First-principles data

With HSE03+SOC, we obtain for ZrZnAl2 (Cmmm, orthorhombic) an average volume per atom of 16.9 Å³ per atom. Calculations on BaLaHf2O5 (P4/mmm) with vdW-DF2 yield a near-Fermi-level density of states (DOS, window half-width ≈ 0.2 eV) of 0.190 states/eV per atom. With DFT (r2SCAN), we obtain for Rb2SrOsO6 (Fm-3m, cubic) a conduction-band effective mass of 0.88 mₑ. With WC, we obtain for Nb5VIn2 (I4/mmm, tetragonal) an average volume per atom of 17.8 Å³ per atom. Calculations on ScAlB4 (P6/mmm, hexagonal) ((1,1) superlattice) with mBEEF yield a formation energy of -0.45 eV atom⁻¹. With DFT (PBEsol), we obtain for SrBaTi2N4 (P4mm, tetragonal) a formation energy of -1.47 eV atom⁻¹. With hybrid DFT (HSE06), we obtain for SrCaSn2Te3S (Pm, monoclinic) (remark: doubtful: the cells may differ in a second way, such as a distortion that only some of them made, so their differences needn't come from the stated change) a calculated energy gap of 1.49 eV. Calculations on ScZr3N (Pm-3m) with DFT-LDA yield an average volume per atom of 17.8 Å³ per atom. Calculations on delafossite PdCoO2 (R-3m, rhombohedral) with PET-OMat-S (machine-learned potential) yield an average volume per atom of 10.5 Å³ per atom. With DFT (PBEsol), we obtain for Li5HF4 (R-3m) (+2% biaxial strain in the (0001) plane) an average volume per atom of 8.3 Å³ per atom. With PET-OMat-S (machine-learned potential), we obtain for SrCaSn2Te4 (P2/m, monoclinic) a formation energy of -0.96 eV atom⁻¹. Calculations on Nb4B2SnTe (P-6m2, hexagonal) with hybrid DFT (HSE06) yield a calculated energy gap of 0.00 eV. Calculations on HgZn2Te3 (P3m1, trigonal) (+2.4% [1-100]/[11-20] shear strain) with PET-OMAD-S (machine-learned potential) yield an energy relative to the unstrained structure of 1.054 meV atom⁻¹ and a shear stress σs of 0.470 GPa. With GFN1-xTB (tight binding), we obtain for InGaAl2P4 (Cm, monoclinic) an average volume per atom of 22.7 Å³ per atom. Calculations on ordered Sn0.5Ge0.5Se2 (C2/m, monoclinic) (+1.5% isotropic strain within the (100) plane) with optB88-vdW yield an energy relative to the unstrained structure of 3.052 meV atom⁻¹ and a mean in-plane stress (negative in compression) of 1.141 GPa. In experiments on Sr2SnO4 (Cmce) at ambient pressure, the optical gap is 4.6 eV (roughly, at an unstated temperature, by optical absorption). Calculations on Sr2SnO4 (Cmce, orthorhombic) (P = 10 GPa) with hybrid DFT (HSE06) yield a calculated energy gap of 5.36 eV. With vdW-DF3-opt1, we obtain for Hg2Cu3S3Te2 (R3m, rhombohedral) a formation energy of -0.10 eV atom⁻¹. Calculations on Ca2LaNbO6 (R3) (at 4 GPa) with RS-DDH yield a calculated energy gap of 6.03 eV. With DFT (r2SCAN), we obtain for BiO2 (C2/c) (-0.8% uniaxial strain along [100]) a softest optical mode frequency at q = 0 (negative if unstable) of 56.57 cm^-1. Calculations on RhPdCuAl (F-43m, cubic) (+1% isotropic strain within the (111) plane) with r2SCAN+D3(BJ) yield a near-Fermi-level density of states (DOS, window half-width ≈ 0.2 eV) of 0.256 states/eV per atom, a mean Fermi velocity ⟨vF⟩ of 6.776 10⁵ m/s, an energy relative to the unstrained structure of 3.164 meV atom⁻¹ and a mean in-plane stress (negative in compression) of 3.825 GPa. With RPA@r2SCAN, we obtain for LiGeNO (Pmmn, orthorhombic) a formation energy of -1.14 eV atom⁻¹. Calculations on BaPtZnGa2 (I-4m2, tetragonal) with DFT (PBEsol) yield a formation energy of -0.52 eV atom⁻¹. With GW (G0W0 from PBE), we obtain for ordered Si0.5Sn0.5 (P63mc, hexagonal) (P = 4 GPa) a calculated energy gap of 0.77 eV. With OFR2, we obtain for BaHfP2 (R-3m, rhombohedral) an average volume per atom of 23.9 Å³ per atom. With WC, we obtain for NiAs-type ScTe (P63/mmc) (remark: doubtful) a mean Fermi velocity ⟨vF⟩ of 2.855 10⁵ m/s. With r2SCAN+D3(BJ), we obtain for HfSeS (P2/m, monoclinic) a maximum zone-centre vibrational frequency of the computational cell of 315.8 cm^-1 and a mixing enthalpy with respect to P-3m1 HfS2 and P-3m1 HfSe2 of 3.554 meV atom⁻¹. With MACE-MPA-0 (machine-learned potential), we obtain for TiNiCuAl (F-43m, cubic) a B0 of 150 GPa. With PET-MAD-S 1.6 (machine-learned potential), we obtain for HfTiSi2S8 (I-4m2) (-2.25% uniaxial strain along [100]) an energy relative to the unstrained structure of 3.578 meV atom⁻¹ and a longitudinal stress in uniaxial tension (+) or compression (−) of -2.595 GPa. With hybrid DFT (HSE06), we obtain for Zr4Si3Ge5 (Cm) a B0 of 126 GPa. Measurements on unstrained Hf3Te2 (I4/mmm) find a = 3.684, c = 17.901 Å (cell quoted from ICSD entry 75936). With r2SCAN+D3(BJ), we obtain for Hf3Te2 (I4/mmm) (+4.5% uniaxial strain along [100]) a unit-cell edge length c of 18.06 angstrom, a crystal density of 10.48 g cm⁻³, an average nearest-neighbour interatomic distance of 2.950 angstrom, a shortest Hf nearest-neighbour distance of 2.939 angstrom, a first-shell Hf bond distance (max.) of 3.848 angstrom and a mean transverse strain ε_trans of -1.440 %. With LDA (VWN), we obtain for Ta2V3Co (R-3m, rhombohedral) a calculated energy gap of 0.00 eV. With MACE-MPA-0 (machine-learned potential), we obtain for MgHg6Se5Te2 (R3m) an average volume per atom of 32.5 Å³ per atom.